First-principles data

Task: estimate the PBE result for Al₃PAs₂ (space group I4̄m2, No. 119).
Answer: volume per atom 22.6 Å3/atom

Task: estimate the PET-MAD-S 1.6 (machine-learned potential) result for OsPBi (space group Pmn2₁, No. 31).
Answer: volume per atom 19.3 Å3/atom

Task: estimate the PBE result for the barium titanium lead oxide Ba₂TiPbO₆ (space group P4/mmm, No. 123).
Answer: volume per atom 14.7 Å3/atom

Task: estimate the MACE-MPA-0 (machine-learned potential) result for C15 ZrV2 (space group Fd-3m) (+2.4% biaxial strain in the (001) plane).
Answer: volume per atom 16.8 Å3/atom
Experiment gives unstrained ZrV2 (Fd-3m) a volume of 17.01 Å³/atom (diffraction).

Task: estimate the r2SCAN result for Sn₂ZrGeS₄Se₄ (space group C2, No. 5).
Answer: volume per atom 30.0 Å3/atom

Q: What does LDA give for Ni₆CSn₂ (space group P6̄2m, No. 189)?
A: The volume per atom is 11.7 Å3/atom.

Task: estimate the PW91 result for Al4Ga3P5As2 (space group R3m).
Answer: volume per atom 22.0 Å3/atom

Task: estimate the SevenNet-l3i5 (machine-learned potential) result for Hf3TiO8 (space group C222).
Answer: volume per atom 13.6 Å3/atom

Task: estimate the PBE result for tetragonal NaTaO3 (space group P4/mbm).
Answer: volume per atom 12.3 Å3/atom
Measurements on NaTaO3 (Pnma) find a volume of 12.54 Å³/atom (diffraction).

Q: What does PBEsol give for intermetallic Li₄CoZnIn₂ (space group R3m, No. 160)?
A: The volume per atom is 15.2 Å3/atom.

Task: estimate the PET-OMAD-S (machine-learned potential) result for LiAgIn2Se4 (space group I-4).
Answer: volume per atom 26.5 Å3/atom

Q: What does PBE give for intermetallic ScFe₃Mn₃Sn₆ (space group P6mm, No. 183)?
A: The volume per atom is 17.4 Å3/atom.

Q: What does LDA give for the titanium palladium nickel silicide TiPdNi₂Si₄ (space group Pm, No. 6) ((001) plane strained biaxially by -3%)?
A: The volume per atom is 12.8 Å3/atom.

Task: estimate the CHGNet 0.3.0 (machine-learned potential) result for iron selenide (space group P6₃/mmc, No. 194).
Answer: volume per atom 16.0 Å3/atom
When it is measured, the volume is 17.06 Å³/atom (diffraction).

Task: estimate the PBEsol result for Mg6SeTe5 (space group Cmmm).
Answer: volume per atom 24.9 Å3/atom

Task: estimate the r2SCAN result for kesterite Cu₂HgSnS₄.
Answer: volume per atom 21.3 Å3/atom

Task: estimate the rev-vdW-DF2 result for the tin tungsten telluride SnWTe₄ (space group P6̄m2, No. 187).
Answer: volume per atom 28.4 Å3/atom

Q: What does PET-OMAD-S (machine-learned potential) give for zinc-blende GaAs (space group F-43m)?
A: The volume per atom is 22.7 Å3/atom.
Experimentally, it has a volume of 22.59 Å³/atom (diffraction).

Task: estimate the PBE result for intermetallic MnPt₆Ni₅ (space group P4/mmm, No. 123) ((001) plane strained biaxially by +1%).
Answer: volume per atom 13.7 Å3/atom

Task: estimate the LDA result for intermetallic Au₃Zn (space group Pm3̄m, No. 221).
Answer: volume per atom 16.0 Å3/atom
In the lab, Au3Zn (Cmce) shows a volume of 16.26 Å³/atom (diffraction).

Q: What does GFN1-xTB (tight binding) give for InGa3N3Sb (space group Pmm2)?
A: The volume per atom is 15.9 Å3/atom.

Q: What does rigid-ion Morse (force field) give for ZrGe₃O₈ (space group P4̄m2, No. 115)?
A: The volume per atom is 11.3 Å3/atom.

Task: estimate the PBEsol result for ordered Cd₀.₅Zn₀.₅Te (space group Cm, No. 8).
Answer: volume per atom 31.0 Å3/atom

Q: What does PET-OMat-S (machine-learned potential) give for TaRuCoPt (space group P4mm)?
A: The volume per atom is 14.7 Å3/atom.